First-principles data

| crystal | symmetry | system | theory | remark | result | experiment |
|---|---|---|---|---|---|---|
| Ge₇Si₆C₃ | R3m | 12 GPa | PBEsol | - | density of states within about 0.4 eV of the Fermi energy 0.179 states/eV per atom | - |
| In3AlAs4 | Pm | P1 order with 42% unlike pairs | SCAN | doubtful: it includes the strain energy of another functional's geometry | formation energy -0.37 eV atom⁻¹ | - |
| Rb3RhH6 | Fm-3m | - | AM05 | - | cell volume per atom 16.6 Å³/atom | - |
| HgF | I4/mmm | at 1.5 GPa | rev-vdW-DF2 | - | cell volume per atom 18.1 Å³/atom | HgF (I4/mmm) at ambient pressure: volume 18.25 Å³/atom (diffraction) |
| CdSn₃S₄ | Pm-3m | in the Sn₃ZnS₄ lattice | PET-OMat-S (machine-learned potential) | - | polycrystalline longitudinal sound velocity 4.351 km s⁻¹; v_t (polycrystal) 2.209 km s⁻¹; elastic-constant Debye temperature T_D 258.6 K | - |
| Nb2Co2GaBi | I-42d | - | PBEsol | - | direction-averaged hole mass m_h (harmonic mean) 0.681 m_0 | - |
| C₂₃H₆F₁₀O₂S₂ | P-1 | 1 GPa | rVV10 | - | cell volume per atom 10.7 Å³/atom | C23H6F10O2S2 (P-1) at ambient pressure: volume 12.06 Å³/atom (293 K, diffraction) |
| BaTeCl | C2/m | - | M11-L | - | direction-averaged hole mass m_h (harmonic mean) 1.522 m_0 | - |
| Ta₂ZrSi₂ | P4/mbm | - | WC | - | calculated band gap E_g 0.00 eV | - |
| ordered Cd₀.₅Zn₀.₅Pd | Fm-3m | - | SCAN | - | formation energy -0.45 eV atom⁻¹ | - |
| SnTe (tin(II) telluride) | Pm-3m | 2 GPa | r²SCAN | - | unit cell dimension a 3.829 angstrom; crystallographic density D_x 7.285 g cm⁻³; average nearest-neighbor distance ⟨d_NN⟩ 3.316 angstrom; minimum distance from Te to its nearest neighbors 3.316 angstrom; distance from Te to its farthest first-shell neighbor 3.316 angstrom; relative volume variation -4.094 % | SnTe (cubic, Fm-3m) at ambient pressure: density 6.445 g/cm³ (298 K) |
| SnGe₁₁ | C222 | (010) plane strained biaxially by -0.5% | PET-OMat-S (machine-learned potential) | - | strain energy per atom 0.396 meV/atom; mean in-plane stress (negative in compression) -0.495 GPa | - |
| Ag2Co8Ni | C2/m | - | PET-OMat-S (machine-learned potential) | without LO-TO splitting | ω_max(Γ) 273 cm-1 | - |
| ZnAgCr₄Te₈ | F-43m | - | PET-OMat-S (machine-learned potential) | - | Hill-averaged shear modulus G_H 16.03 GPa; VRH Young's modulus 43.55 GPa; elastic constant C11 73.88 GPa; elastic constant C12 40.06 GPa; elastic constant C44 15.46 GPa; polycrystalline Poisson's ratio ν (Hill average) 0.359 | - |
| Fr3KBr4 | Cmmm | -1.5% uniaxial strain along [010] | PET-MAD-S 1.6 (machine-learned potential) | doubtful: it relaxed to a cell whose proportions differ from the given one's by over 8% | cell volume per atom 47.2 Å³/atom | - |
| Zr₃MgN₄ | I4/mmm | - | WC | - | density of states within about 0.2 eV of the Fermi energy 0.225 states/eV per atom | - |
| Hf3ZrN4O2 | Amm2 | - | r²SCAN | - | cell volume per atom 17.3 Å³/atom | - |
| CH₇P₇O₄ | Pc | 4.5 GPa | HSE06+D3(BJ) | doubtful | conduction-band effective mass 1.60 m_0 | - |
| InAuCu₇ | Imm2 | - | PBEsol | - | cell volume per atom 13.1 Å³/atom | - |
| MnCo2Zn3 | Cmmm | +1% biaxial strain in the (001) plane | PBEsol | - | unit cell dimension a 3.654 angstrom; lattice parameter b 10.95 angstrom; cell length c 3.615 angstrom; crystallographic density D_x 8.472 g cm⁻³; average nearest-neighbor distance ⟨d_NN⟩ 2.549 angstrom; minimum distance from Co to its nearest neighbors 2.549 angstrom | - |
| Au6Sn5 | C2/c | +1.5% biaxial strain in the (001) plane | MS-B86bl | - | density of states within about 0.4 eV of the Fermi energy 0.382 states/eV per atom | - |
| UCs₂I₆ | P-3m1 | - | WC | - | magnetic moment 0.22 μB/atom | - |
| NaCaP | F-43m | - | N12 | - | formation energy -0.64 eV atom⁻¹ | - |
| SnPbCu₂SeTe₃ | Ama2 | - | HSE06 | - | calculated band gap E_g 0.96 eV | - |
| ordered PbSn₂Se₂.₅Te₀.₅ | P3m1 | - | r²SCAN | doubtful: the gap is so narrow that the bands may be inverted | direction-averaged hole mass m_h (harmonic mean) 0.147 m_0 | - |
| PtZnF₆ | R-3 | - | r²SCAN | - | direction-averaged hole mass m_h (harmonic mean) 3.226 m_0; Hill-averaged shear modulus G_H 26.96 GPa; VRH Young's modulus 66.61 GPa; polycrystalline Poisson's ratio ν (Hill average) 0.236; polycrystalline longitudinal sound velocity 3.511 km s⁻¹; v_t (polycrystal) 2.065 km s⁻¹ | - |
| SeO₂ (selenium(IV) oxide) | C2/c | - | r2SCAN+D3(BJ) | - | average distance from the Se site to its 4 nearest neighbors 1.864 angstrom | - |
| Nb₂SrCa₃O₉ | P-3m1 | - | r²SCAN | - | crystallographic density D_x 3.961 g cm⁻³; average nearest-neighbor distance ⟨d_NN⟩ 2.083 angstrom; unit cell dimension a 5.664 angstrom; cell length c 8.114 angstrom; average distance from the Sr site to its 6 nearest neighbors 2.424 angstrom | - |
| cubic perovskite cesium calcium hydride | - | - | LAK | - | formation energy -0.54 eV atom⁻¹ | - |
| V₂TiSrO₈ | C2/m | - | PBEsol | - | cell volume per atom 14.3 Å³/atom | - |
| B₆P₅As | Cm | +1.12% [001]/[010] shear strain | M08-HX | - | calculated lowest direct bandgap 4.251 eV | - |
| MoNiCl₆ | R-3 | - | HSE06 | - | elastic constant C33 82.12 GPa; elastic constant C44 29.58 GPa; maximum local spin moment 1.666 Bohr magnetons; polycrystalline Poisson's ratio ν (Hill average) 0.198; polycrystalline longitudinal sound velocity 4.338 km s⁻¹; v_t (polycrystal) 2.663 km s⁻¹ | - |